{"formula": "Ga7AlP4Sb4", "sg": "R3m", "xc": "SevenNet-l3i5 (machine-learned potential)", "stiffness matrix element C44 [GPa]": 25.90, "VRH Poisson's ratio": 0.287, "empirically estimated Vickers hardness [GPa]": 4.148, "polycrystalline P-wave velocity [km s⁻¹]": 4.434, "transverse wave speed cT in a polycrystalline solid [km s⁻¹]": 2.421, "Debye characteristic temperature from elastic data [K]": 275.2}
{"formula": "Ti5W4Al", "sg": "P4/mmm", "xc": "EAM (force field)", "stiffness matrix element C44 [GPa]": 98.42, "VRH Poisson's ratio": 0.317, "polycrystalline P-wave velocity [km s⁻¹]": 5.303, "transverse wave speed cT in a polycrystalline solid [km s⁻¹]": 2.746, "Debye characteristic temperature from elastic data [K]": 357.0}
{"formula": "Rh5TlAl4", "sg": "P4/mmm, No. 123", "xc": "PET-OMat-S (machine-learned potential)", "stiffness matrix element C44 [GPa]": 38.72, "VRH Poisson's ratio": 0.332, "polycrystalline P-wave velocity [km s⁻¹]": 5.128, "transverse wave speed cT in a polycrystalline solid [km s⁻¹]": 2.571, "Debye characteristic temperature from elastic data [K]": 352.1}
{"formula": "ordered ZnS0.5Te0.5", "sg": "I-42d, No. 122", "xc": "MACE-MPA-0 (machine-learned potential)", "stiffness matrix element C44 [GPa]": 36.91, "VRH Poisson's ratio": 0.291, "polycrystalline P-wave velocity [km s⁻¹]": 4.210, "transverse wave speed cT in a polycrystalline solid [km s⁻¹]": 2.284, "Debye characteristic temperature from elastic data [K]": 261.3}
{"formula": "Na3CrO4", "sg": "I-42m, No. 121", "xc": "SevenNet-0 (machine-learned potential)", "stiffness matrix element C44 [GPa]": 18.88, "VRH Poisson's ratio": 0.344, "polycrystalline P-wave velocity [km s⁻¹]": 4.609, "transverse wave speed cT in a polycrystalline solid [km s⁻¹]": 2.247, "Debye characteristic temperature from elastic data [K]": 303.0}
{"formula": "Ta5W4", "sg": "I4/mmm", "xc": "PET-OMat-S (machine-learned potential)", "stiffness matrix element C44 [GPa]": 64.85, "VRH Poisson's ratio": 0.363, "polycrystalline P-wave velocity [km s⁻¹]": 4.251, "transverse wave speed cT in a polycrystalline solid [km s⁻¹]": 1.972, "Debye characteristic temperature from elastic data [K]": 256.1}
{"formula": "TiS2 (titanium(IV) sulfide)", "sg": "P6_3mc, No. 186", "xc": "rev-vdW-DF2", "stiffness matrix element C44 [GPa]": 7.54, "VRH Poisson's ratio": 0.256}
{"formula": "ordered Hg0.2Zn0.8S0.2Se0.8", "sg": "R3m, No. 160", "xc": "Stillinger-Weber (force field)", "stiffness matrix element C44 [GPa]": 25.15, "VRH Poisson's ratio": 0.323, "polycrystalline P-wave velocity [km s⁻¹]": 4.163, "transverse wave speed cT in a polycrystalline solid [km s⁻¹]": 2.130, "Debye characteristic temperature from elastic data [K]": 249.2}
{"formula": "PbCdSnTe3", "sg": "P3m1", "xc": "PET-OMat-S (machine-learned potential)", "stiffness matrix element C44 [GPa]": 15.03, "VRH Poisson's ratio": 0.336, "polycrystalline P-wave velocity [km s⁻¹]": 2.771, "transverse wave speed cT in a polycrystalline solid [km s⁻¹]": 1.378, "Debye characteristic temperature from elastic data [K]": 144.5}
{"formula": "Sc5Ag4Cd", "sg": "P4/mmm, No. 123", "xc": "PET-OMat-S (machine-learned potential)", "stiffness matrix element C44 [GPa]": 42.71, "VRH Poisson's ratio": 0.341, "polycrystalline P-wave velocity [km s⁻¹]": 4.212, "transverse wave speed cT in a polycrystalline solid [km s⁻¹]": 2.071, "Debye characteristic temperature from elastic data [K]": 252.2}
{"formula": "K4Cd4As2BiSb", "sg": "I4mm, No. 107", "xc": "PBEsol", "stiffness matrix element C44 [GPa]": 10.85, "VRH Poisson's ratio": 0.266, "polycrystalline P-wave velocity [km s⁻¹]": 2.940, "transverse wave speed cT in a polycrystalline solid [km s⁻¹]": 1.661, "Debye characteristic temperature from elastic data [K]": 178.2}
{"formula": "BaYSe2H", "sg": "P4/mmm, No. 123", "xc": "PET-MAD-S 1.6+D3(BJ) (machine-learned potential)", "stiffness matrix element C44 [GPa]": 19.44, "VRH Poisson's ratio": 0.237, "polycrystalline P-wave velocity [km s⁻¹]": 4.374, "transverse wave speed cT in a polycrystalline solid [km s⁻¹]": 2.567, "Debye characteristic temperature from elastic data [K]": 285.6}
{"formula": "Ir4CoAl5", "sg": "P4/mmm, No. 123", "xc": "SevenNet-0 (machine-learned potential)", "stiffness matrix element C44 [GPa]": 51.55, "VRH Poisson's ratio": 0.423, "polycrystalline P-wave velocity [km s⁻¹]": 4.418, "transverse wave speed cT in a polycrystalline solid [km s⁻¹]": 1.613, "Debye characteristic temperature from elastic data [K]": 230.2}
{"formula": "ordered TaSb0.5As0.25P0.25", "sg": "P-3m1, No. 164", "xc": "SevenNet-0 (machine-learned potential)", "stiffness matrix element C44 [GPa]": 56.61, "VRH Poisson's ratio": 0.434}
{"formula": "NbCo3Al2", "sg": "P4/mmm, No. 123", "xc": "MACE-MPA-0 (machine-learned potential)", "stiffness matrix element C44 [GPa]": 102.0, "VRH Poisson's ratio": 0.288, "polycrystalline P-wave velocity [km s⁻¹]": 6.631, "transverse wave speed cT in a polycrystalline solid [km s⁻¹]": 3.616, "Debye characteristic temperature from elastic data [K]": 516.2}
{"formula": "ordered Ga1.5Al1.5P2N", "sg": "P3m1, No. 156", "xc": "PET-OMAD-S (machine-learned potential)", "stiffness matrix element C44 [GPa]": 41.79, "VRH Poisson's ratio": 0.293, "empirically estimated Vickers hardness [GPa]": 7.285, "polycrystalline P-wave velocity [km s⁻¹]": 6.726, "transverse wave speed cT in a polycrystalline solid [km s⁻¹]": 3.637, "Debye characteristic temperature from elastic data [K]": 472.1}
{"formula": "MoPt5Cu4", "sg": "P4/mmm, No. 123", "xc": "EAM (force field)", "stiffness matrix element C44 [GPa]": 76.82, "VRH Poisson's ratio": 0.383, "polycrystalline P-wave velocity [km s⁻¹]": 3.984, "transverse wave speed cT in a polycrystalline solid [km s⁻¹]": 1.737, "Debye characteristic temperature from elastic data [K]": 245.9}
{"formula": "Au7Zn2", "sg": "P-31m", "xc": "SevenNet-l3i5 (machine-learned potential)", "stiffness matrix element C44 [GPa]": 18.64, "VRH Poisson's ratio": 0.467}
{"formula": "Hf4NiSb", "sg": "P4/mcc", "xc": "SevenNet-0 (machine-learned potential)", "stiffness matrix element C44 [GPa]": 23.84, "VRH Poisson's ratio": 0.413, "polycrystalline P-wave velocity [km s⁻¹]": 3.630, "transverse wave speed cT in a polycrystalline solid [km s⁻¹]": 1.396, "Debye characteristic temperature from elastic data [K]": 172.9}
{"formula": "YbGa2Al2", "sg": "I4/mmm, No. 139", "xc": "SevenNet-l3i5 (machine-learned potential)", "stiffness matrix element C44 [GPa]": 2.30, "VRH Poisson's ratio": 0.434}
{"formula": "ordered Hg0.75Zn0.25S0.25Te0.75", "sg": "R3m, No. 160", "xc": "LDA", "stiffness matrix element C44 [GPa]": 11.93, "VRH Poisson's ratio": 0.361, "polycrystalline P-wave velocity [km s⁻¹]": 3.088, "transverse wave speed cT in a polycrystalline solid [km s⁻¹]": 1.440, "Debye characteristic temperature from elastic data [K]": 155.9}
{"formula": "ordered Hg0.25Zn0.75Se0.75Te0.25", "sg": "R3m, No. 160", "xc": "PBEsol", "stiffness matrix element C44 [GPa]": 19.73, "VRH Poisson's ratio": 0.325, "polycrystalline P-wave velocity [km s⁻¹]": 3.716, "transverse wave speed cT in a polycrystalline solid [km s⁻¹]": 1.892, "Debye characteristic temperature from elastic data [K]": 215.0}
{"formula": "Cu2YMnSe4", "sg": "I-42m", "xc": "MACE-MPA-0 (machine-learned potential)", "stiffness matrix element C44 [GPa]": 1.19, "VRH Poisson's ratio": 0.465}
{"formula": "BaZrO3", "sg": "R-3", "xc": "rigid-ion Morse (force field)", "stiffness matrix element C44 [GPa]": 40.58, "VRH Poisson's ratio": 0.326, "polycrystalline P-wave velocity [km s⁻¹]": 5.419, "transverse wave speed cT in a polycrystalline solid [km s⁻¹]": 2.756, "Debye characteristic temperature from elastic data [K]": 358.6, "experiment": "BaZrO3 (Pm-3m): Poisson's ratio 0.31, Debye temperature 544 K (from elastic constants, ultrasonic pulse echo)"}